Calculated properties

tetragonal SrTiO₃, Lu-for-Ti substitution (LuTi), 1 out of 8; vdW-DF; calculated widest gap near the Fermi level 1.994 eV; calculated gap between filled and empty levels 0.000 eV [experimental value: undoped SrTiO3 (I4/mcm): band gap = 3.2 eV (single crystal, 4.2 K, spectroscopic ellipsometry)]
InMn₂GaO₆ (space group R3, No. 146), neutral In-on-Mn antisite defect (InMn) (site 1 of 2), 40 atoms per supercell; DFT-r2SCAN; calculated widest gap near the Fermi level 0.731 eV; calculated gap between filled and empty levels 0.000 eV
Sr₅LuO₁₂ (space group Pm, No. 6), long dopant–dopant distance; DFT-r2SCAN; calculated widest gap near the Fermi level 3.038 eV; calculated gap between filled and empty levels 3.038 eV
chalcopyrite ZnGeAs₂ (space group I4̄2d, No. 122); DD-r2SCANH; calculated widest gap near the Fermi level 0.902 eV; calculated gap between filled and empty levels 0.902 eV [experimental value: band gap = 1.15 eV]
Li₃VOF₅ (space group P1, No. 1), Fe-for-vanadium substitution (Fe_V), 1 out of 4; DFT-HSE06 (remark: doubtful: the cell isn't fully relaxed); calculated widest gap near the Fermi level 2.323 eV; calculated gap between filled and empty levels 2.323 eV; net spin moment of the cell 7 μB; largest spin moment on one atom 3.174 μB
layered perovskite NaLaTiO₄, S-for-O substitution (SO) (5-fold site), 12.5% S doping; HLE17; calculated widest gap near the Fermi level 0.864 eV; calculated gap between filled and empty levels 0.864 eV
CsFeGaF₆ (space group P312, No. 149), neutral O in an interstitial position (Oᵢ), 27 atoms per supercell; r2SCAN+rVV10; calculated widest gap near the Fermi level 1.787 eV; calculated gap between filled and empty levels 0.000 eV
RuSe₂ (space group C2/m, No. 12); DFT (LDA); calculated widest gap near the Fermi level 0.224 eV; calculated gap between filled and empty levels 0.224 eV [experimental value: RuSe2 (Pa-3): band gap = 0.76 eV (single crystal, optical absorption)]
In₂Ga₃AlSb₆ (space group Pm, No. 6); DFT-HSE06; calculated widest gap near the Fermi level 0.550 eV; calculated gap between filled and empty levels 0.550 eV
KAu2PSe4 (space group I222), neutral Se vacancy, 32-atom cell; DD-r2SCANH; calculated widest gap near the Fermi level 2.207 eV; calculated gap between filled and empty levels 2.207 eV
NaCuZrS₃ (space group Cmcm, No. 63), Hg-for-Cu substitution (HgCu), 1 out of 6; DFT-PBEsol; calculated widest gap near the Fermi level 0.589 eV; calculated gap between filled and empty levels 0.000 eV [experimental value: undoped NaCuZrS3 (Cmcm): band gap = 1.4 eV (powder, diffuse reflectance)]
beta-GaS (space group P6₃/mmc, No. 194); HSE06+D3(BJ); calculated widest gap near the Fermi level 2.153 eV; calculated gap between filled and empty levels 2.153 eV [experimental value: band gap = 2.52 eV (layered hexagonal, photoconductivity spectroscopy)]
K₆CuSi₂O₈ (space group P1̄, No. 2), S-for-O substitution (SO) (site 3 of 4), 4.17% S doping; DFT-HSE06; calculated widest gap near the Fermi level 3.116 eV; calculated gap between filled and empty levels 3.116 eV; net spin moment of the cell 3 μB; largest spin moment on one atom 0.681 μB
Rb₂MgCdF₆ (space group Fm3̄m, No. 225), Cu-for-Cd substitution (CuCd), 1 out of 4; DD-PBE0; calculated widest gap near the Fermi level 9.802 eV; calculated gap between filled and empty levels 9.802 eV; net spin moment of the cell 1 μB; largest spin moment on one atom 0.908 μB
Cd₆S₅Te (space group Cm, No. 8), neutral S-site vacancy (VS) (site 3 of 5), 36 atoms per supercell; DFT-r2SCAN; calculated widest gap near the Fermi level 1.300 eV; calculated gap between filled and empty levels 1.300 eV
KPO₂F₂ (space group Pnma, No. 62); DFT-PBEsol; calculated widest gap near the Fermi level 5.346 eV; calculated gap between filled and empty levels 5.346 eV
Ga₂Al₃P₄As (space group Imm2, No. 44); r2SCAN0; calculated widest gap near the Fermi level 2.956 eV; calculated gap between filled and empty levels 2.956 eV
VIn15Se16 (space group P3m1); r2SCAN+D3(BJ)-ATM; calculated widest gap near the Fermi level 0.752 eV; calculated gap between filled and empty levels 0.752 eV
In₇NP₆ (space group Cm, No. 8), Sb-for-P substitution (SbP) (site 3 of 3), 1 out of 12; HISS; calculated widest gap near the Fermi level 0.490 eV; calculated gap between filled and empty levels 0.490 eV
SrO₄Cl₂, free-standing 2D crystal; HSE03; calculated widest gap near the Fermi level 4.433 eV; calculated gap between filled and empty levels 4.433 eV
CaSnO₃ (space group R3̄, No. 148); B1WC; calculated widest gap near the Fermi level 4.586 eV; calculated gap between filled and empty levels 4.586 eV [experimental value: band gap = 4.4 eV (powder, optical absorption)]
rhombohedral LaGaO₃, Ta-for-La substitution (TaLa), 1 out of 8; DD-RSH-CAM; calculated widest gap near the Fermi level 4.005 eV; calculated gap between filled and empty levels 2.199 eV; net spin moment of the cell 2 μB; largest spin moment on one atom 1.433 μB [experimental value: undoped LaGaO3 (orthorhombic perovskite, Pnma): band gap = 4.4 eV]
Sc₂Bi₃SbTe₉ (space group Cm, No. 8); DFT (LDA); calculated widest gap near the Fermi level 0.785 eV; calculated gap between filled and empty levels 0.785 eV
Sr₂Zn₃O₅ (space group Immm, No. 71); HSEsol; calculated widest gap near the Fermi level 1.929 eV; calculated gap between filled and empty levels 1.929 eV
Ba2TiSnO6 (space group Pmm2); DFT-HSE06; calculated widest gap near the Fermi level 3.744 eV; calculated gap between filled and empty levels 3.744 eV
KNbO3 (space group P4mm), Sb substituting for Nb, 25% Sb; DFT-HSE06; calculated widest gap near the Fermi level 3.708 eV; calculated gap between filled and empty levels 3.708 eV
CuSiO₃ (space group Pmma, No. 51); HSE06+D3 (remark: not the ground state); calculated widest gap near the Fermi level 3.811 eV; calculated gap between filled and empty levels 3.811 eV; largest spin moment on one atom 0.751 μB [experimental value: CuSiO3 (dehydrated dioptase, R-3): band gap = 3.52 eV (powder, 300 K, UV-VIS reflectance)]
HfS₂, Nb-for-Hf substitution (NbHf) in a sheet, 1 out of 16; HISS (remark: doubtful); calculated widest gap near the Fermi level 1.536 eV; calculated gap between filled and empty levels 1.536 eV
Na2AgSbBr6 (space group R3), neutral Na interstitial, 30-atom cell; DFT-HSE06 (remark: doubtful: the run may have ended in a false, metastable or unconverged electronic or spin state); calculated widest gap near the Fermi level 2.609 eV
alpha-Si₃N₄; DFT-HSE06; calculated widest gap near the Fermi level 6.162 eV; calculated gap between filled and empty levels 6.162 eV [experimental value: optical gap = 5.6 eV (powder, diffuse reflectance edge)]
beta-ZnMoO₄, Mn-for-Zn substitution (MnZn), 1 out of 4; DFT-HSE06; calculated widest gap near the Fermi level 2.413 eV; calculated gap between filled and empty levels 2.413 eV; net spin moment of the cell 5 μB; largest spin moment on one atom 4.331 μB [experimental value: undoped ZnMoO4 (wolframite, P2/c): band gap = 3.22 eV]
ordered In₀.₂Al₀.₈N (space group Imm2, No. 44); DFT-HSE06; calculated widest gap near the Fermi level 3.449 eV; calculated gap between filled and empty levels 3.449 eV [experimental value: In0.2Al0.8N (alloy, P63mc): band gap = 4.24 eV (film, along c, 300 K, spectroscopic ellipsometry)]